Computed values

formula  space group  case  functional  remark  result  lab value
(010) MgSiPAs surface  Cc  16.5 Å film  DFT (PBEsol)  -  calculated minimum direct energy gap 0.992 eV  -
monoclinic zinc diarsenide  -  -  HSE12  -  calculated minimum direct energy gap 1.167 eV  band gap 1.05 eV (monoclinic, exciton optical spectroscopy)
KBiSSe  R3m  (11-20) surface, 10.4 Å film  HSE12s  -  calculated minimum direct energy gap 1.955 eV  -
tungsten ditelluride  P-6m2  -  HSE06 hybrid DFT  -  calculated minimum direct energy gap 1.373 eV  -
MgHg$_2$SSe$_2$  Cmc2$_1$  -  HSE12  -  calculated minimum direct energy gap 1.530 eV; harmonic mean of the directional hole effective masses 0.337 m_0  -
(11-20) RaCoO$_6$At surface  P312  5.2 Å film  HSE06 hybrid DFT  -  calculated minimum direct energy gap 2.529 eV  -
AuAlS$_2$  P4$_2$/m  -  WC  -  calculated minimum direct energy gap 3.774 eV  -
ZrSeTe  P63mc  -  HSE06+D3(BJ)  doubtful  calculated minimum direct energy gap 0.948 eV  -
(100) Ga$_5$P$_2$AsSb$_2$ surface  Imm2  8.1 Å film  r2SCAN+rVV10  -  calculated minimum direct energy gap 0.794 eV  -
Ag2CdSiS3Te  Cm  (010) surface, 3.9 Å film  HSE06 hybrid DFT  -  calculated minimum direct energy gap 2.817 eV  -
(11-20) Rb$_2$LiAlF$_6$ surface  P-3m1  11.7 Å film  r2SCAN meta-GGA  -  calculated minimum direct energy gap 6.660 eV  -
(100) CsRb$_2$MgBr$_5$ surface  Immm  10.5 Å film  HSE06 hybrid DFT  -  calculated minimum direct energy gap 4.466 eV  -
(010) Ba$_2$HgPSb surface  P2$_1$/m  11.7 Å film  HSE06 hybrid DFT  -  calculated minimum direct energy gap 1.088 eV  -
(100) ordered In$_2$S$_{1.5}$Se$_{1.5}$ surface  C2  9.8 Å film  HSEsol  -  calculated minimum direct energy gap 1.517 eV  -
(010) Bi$_2$AsS$_2$ surface  C2/m  8.1 Å film  HSE06 hybrid DFT  doubtful: the gap is so narrow that the bands may be crossed or inverted  calculated minimum direct energy gap 0.170 eV  -
(10-11) A-type lanthana surface  -  11.8 Å film  HSE06 hybrid DFT  -  calculated minimum direct energy gap 2.013 eV  La2O3 (C-form, Ia-3): optical gap 5.6 eV (film, onset of strong absorption, UV absorption edge)
(110) KHgTlTe surface  F-43m  5.7 Å film  GW (G0W0@r2SCAN)  doubtful: the cells may differ in a second way, such as a distortion that only some of them made, so their differences needn't come from the stated change  calculated minimum direct energy gap 2.751 eV  -
(11-20) Hf$_2$N$_2$Se surface  P6$_3$/mmc  3.6 Å film  HSE06 hybrid DFT  -  calculated minimum direct energy gap 2.180 eV  -
BaCu2HfSe4  I222  (100) surface, 12.6 Å film  HSE06 hybrid DFT  -  calculated minimum direct energy gap 2.254 eV  -
BaMgF4  -  (010) film, about 7 Å thick, with H for the outermost F  HSE06 hybrid DFT  -  calculated minimum direct energy gap 4.476 eV  -
(100) K$_2$NaSbO$_4$ surface  I-4  9.2 Å film  HSE06 hybrid DFT  -  calculated minimum direct energy gap 4.306 eV  -
pyrite-type MgTe2  Pa-3  (110) surface, 5.0 Å film  DFT (PBEsol)  -  calculated minimum direct energy gap 1.171 eV  -
(110) Cd$_2$OSe surface  I-42d  7.9 Å film  HSE06 hybrid DFT  -  calculated minimum direct energy gap 1.713 eV  -
(001) cadmium selenide surface  P4$_2$/mnm  8.6 Å film  GLLB-SC  -  calculated minimum direct energy gap 2.883 eV  bulk CdSe (hexagonal, P63mc): band gap 1.8 eV
(010) LuSeO$_3$Cl surface  Pnma  3.4 Å film  r2SCAN meta-GGA  -  calculated minimum direct energy gap 5.534 eV  -
(100) RbAuS$_2$ surface  Cmcm  11.4 Å film  HSE06 hybrid DFT  -  calculated minimum direct energy gap 2.031 eV  -
(100) cadmium selenate surface  Pmn2$_1$  9.9 Å film  r2SCAN meta-GGA  -  calculated minimum direct energy gap 3.074 eV  -
(110) columbite-type tin dioxide surface  -  3.7 Å film  HSE06 hybrid DFT  -  calculated minimum direct energy gap 3.549 eV  SnO2 (Pbcn): band gap 3.74 eV (film, optical transmission)
TlAsS$_2$  P-1  freestanding sheet, 1 layer  HSE06 hybrid DFT  -  calculated minimum direct energy gap 2.172 eV  bulk TlAsS2 (lorandite, P21/c): band gap 2.25 eV (single crystal, polarized optical spectroscopy)
BaCaSn  -  (001)-oriented film, about 10 Å thick  HISS  -  calculated minimum direct energy gap 0.684 eV  -
ordered W$_{0.5}$Mo$_{0.5}$O$_3$  Pm  -  HSE06@PBE  -  calculated minimum direct energy gap 4.049 eV  -
(100) Nb$_3$AsP$_2$ surface  Fdd2  3.6 Å film  HSE06 hybrid DFT  doubtful  calculated minimum direct energy gap 0.654 eV  -